First-principles data

orthorhombic Pb2ZrSnO6 (Pmm2), (001) plane strained biaxially by -1%
functional: WC
atomic volume: 14.1 Å³ per atom

rhombohedral MnFeCo4Ga2 (R3m), R3m configuration, 75% heteroatomic pairs
functional: MACE-MPA-0 (machine-learned potential)
atomic volume: 11.9 Å³ per atom

orthorhombic MgCd3Ga5 (Fmm2)
functional: r2SCAN meta-GGA
atomic volume: 19.5 Å³ per atom

Ga7N2As3Sb2 (R3m)
functional: PET-OMAD-S (machine-learned potential)
atomic volume: 20.8 Å³ per atom

rhombohedral AgYS2 (R3m)
functional: PET-MAD-S 1.6 (machine-learned potential)
atomic volume: 23.7 Å³ per atom

orthorhombic K2PbI4 (Imma)
functional: BEEF-vdW
atomic volume: 46.6 Å³ per atom

trigonal Hf3NbZn8 (P3m1)
functional: DFT (PBEsol)
atomic volume: 15.5 Å³ per atom

monoclinic C20H8O2 (P2_1/c)
functional: rVV10
atomic volume: 9.5 Å³ per atom

GeF4 (C2/c)
functional: HSE06+D3
atomic volume: 15.7 Å³ per atom
experiment: GeF4 (I-43m): volume 16.50 Å³/atom (diffraction)

FePd3Cu (Cmcm)
functional: r2SCAN meta-GGA
atomic volume: 13.8 Å³ per atom

monoclinic Sr2CPNIBr (Pm)
functional: DFT (PBEsol)
atomic volume: 27.7 Å³ per atom

NaCl (R3m)
functional: r2SCAN meta-GGA
atomic volume: 29.1 Å³ per atom
experiment: NaCl (Fm-3m): volume 22.43 Å³/atom (diffraction)

B2 RhAl (Pm-3m), -0.75% biaxial strain in the (001) plane
functional: DFT (PBEsol)
atomic volume: 13.2 Å³ per atom

orthorhombic MnFeCo3Ni3 (Cccm), (001) plane strained biaxially by -1%
functional: MACE-MPA-0 (machine-learned potential)
atomic volume: 11.2 Å³ per atom

tetragonal Pb2BiTaO6 (P4/mmm), under an applied pressure of 6 GPa
functional: MACE-MPA-0 (machine-learned potential)
atomic volume: 14.9 Å³ per atom

monoclinic In2Ga2P3As (Pm)
functional: r2SCAN meta-GGA
atomic volume: 23.6 Å³ per atom

monoclinic Co3RuAg6Cu6 (Pm), uniaxial strain ε = +0.5% along [100]
functional: PET-OMat-S (machine-learned potential)
atomic volume: 14.2 Å³ per atom

Mg2SnSiN4 (I-42m)
functional: MACE-MPA-0+D3(BJ) (machine-learned potential)
atomic volume: 12.1 Å³ per atom

rhombohedral Pb3ZnSe4 (R-3m)
functional: r2SCAN meta-GGA
atomic volume: 26.6 Å³ per atom

trigonal NbMoSe4 (P-3m1)
functional: r²SCAN+rVV10
atomic volume: 21.5 Å³ per atom

monoclinic Bi2AsSe2 (C2/m), under an applied pressure of 6 GPa
functional: r²SCAN+D3(BJ)
atomic volume: 24.6 Å³ per atom

monoclinic Li2GeTe3 (Cm), Imm2 ordering
functional: MACE-MPA-0 (machine-learned potential)
atomic volume: 30.9 Å³ per atom

rhombohedral InGa6P4As3 (R3m)
functional: r2SCAN meta-GGA
atomic volume: 22.1 Å³ per atom

rhombohedral Lu6MoO12 (R-3)
functional: PBEsol0
atomic volume: 12.5 Å³ per atom